First-principles data

Al2 In1 N3 (#8), ε_biax = +2.4% in the (010) plane; PBE0@PBE; calculated Eg^dir 3.130 eV
Hf2 Nb1 O8 Ti1 (#35); DFT-LDA; density of states within about 0.4 eV of the Fermi energy 0.450 states/eV per atom; spin polarization near the Fermi level 29.35 %; maximum site-projected spin moment 0.366 μB
dyscrasite (Ag3Sb) (#25); DFT (PBEsol); a-axis lattice constant 3.144 Å; b lattice parameter 4.687 Å; lattice constant c 5.110 Å; calculated density 9.819 g/cm^3; average nearest-neighbor distance 2.899 Å [experiment: a = 2.979, b = 4.813, c = 5.215 Å (diffraction, on the paper's own axes), density = 9.74 g/cm³ (dyscrasite)]
C6 Si5 Ta1 (#146); PET-OMAD-S (machine-learned potential); elastic modulus C44 119.2 GPa; ν (Hill average) 0.240; speed of sound (longitudinal, polycrystalline) 8.663 km/s; S-wave velocity of the polycrystalline material 5.065 km/s; θD from elastic constants 752.0 K
TiGe (F-43m); PW91; average volume per atom 24.9 Å^3/atom
La1 Li1 O6 Ti2 (#121), under 1.5 GPa; DFT (r2SCAN) (remark: doubtful); directionally averaged hole effective mass (harmonic mean) 2.272 m₀
O4 Sn1 Ti1 (#65), lattice parameters set to GeSnO4 values; DFT (PBEsol); calculated Eg^dir 1.859 eV
Ge1 Pd6 Si2 (#174), under uniaxial strain of -1.5% in the [0001] direction; DFT (PBE); ⟨ε⊥⟩ 0.608 %
In1 S4 Sn1 Ta2 (#187), under uniaxial strain of +0.75% in the [0001] direction; DFT-LDA; density of states within about 0.4 eV of the Fermi energy 0.347 states/eV per atom
Mo1 Se2 Ta1 Te2 (#187), under uniaxial strain of -1.2% in the [1-100] direction; rev-vdW-DF2; density of states within about 0.2 eV of the Fermi energy 0.582 states/eV per atom; ΔE vs. the undeformed cell 1.219 meV atom⁻¹; uniaxial stress (+ tensile, − compressive) -1.362 GPa
PbSnPAs (R3m); DFT-LDA; density of states within about 0.2 eV of the Fermi energy 0.413 states/eV per atom; mean Fermi speed 6.985 10⁵ m/s
Pb3 S2 Se1 (#157); DFT (PBE); directionally averaged hole effective mass (harmonic mean) 0.240 m₀